Al2NP (P3m1) / r2SCAN+D3(BJ) / volume per atom 13.6 Å3/atom
GaAl3As4 (Pm) / DFT (PBE) / volume per atom 23.7 Å3/atom
Pb2TiTaO6 (P4/mmm), -0.8% uniaxial strain along [110] / DFT (PBE) / volume per atom 13.1 Å3/atom
ZrTaNb2N4 (P3m1) / DFT (r2SCAN) / volume per atom 11.0 Å3/atom
Bi2ScAlO6 (P4/mmm) / DFT (PBE) / volume per atom 12.3 Å3/atom
Li2TaSbO6 (R3), at 9 GPa / DFT (PBEsol) / volume per atom 9.9 Å3/atom
Ge2PbSiN4 (I-4) / PET-OMAD-S (machine-learned potential) / volume per atom 13.3 Å3/atom
VCSi (Fdd2), at 1.5 GPa / DFT (PBE) / volume per atom 10.4 Å3/atom
pyrochlore Y2Mn2O7, (001) plane strained biaxially by -1.5% / DFT (PBEsol) / volume per atom 10.7 Å3/atom; vs experiment: unstrained Y2Mn2O7 (Fd-3m): volume = 11.06 Å³/atom (298 K, diffraction)
LiBiS2 (R-3m) / DFT (r2SCAN) / volume per atom 21.4 Å3/atom
LiCu3 (I4/mmm), -1.5% biaxial strain in the (110) plane / DFT (PBE) / volume per atom 12.0 Å3/atom
tetradymite-type Sb2SeTe2 (R-3m), (0001) plane strained biaxially by +3% / MACE-MPA-0+D3(BJ) (machine-learned potential) / volume per atom 30.2 Å3/atom; vs experiment: unstrained Sb2SeTe2 (R-3m): volume = 30.32 Å³/atom (302 K, diffraction)
CaZrO3 (I4/mcm) / MACE-MPA-0+D3(BJ) (machine-learned potential) / volume per atom 13.4 Å3/atom; vs experiment: CaZrO3 (Pm-3m): volume = 12.99 Å³/atom (diffraction)
B2 ScAg (Pm-3m) / DFT (r2SCAN) / volume per atom 19.9 Å3/atom; vs experiment: volume = 19.86 Å³/atom (diffraction)
Ge3Sn (P-4m2) / GFN1-xTB (tight binding) / volume per atom 26.1 Å3/atom
LiNbO2S (Cc), (001) plane strained biaxially by +2.25% / SevenNet-0 (machine-learned potential) / volume per atom 14.3 Å3/atom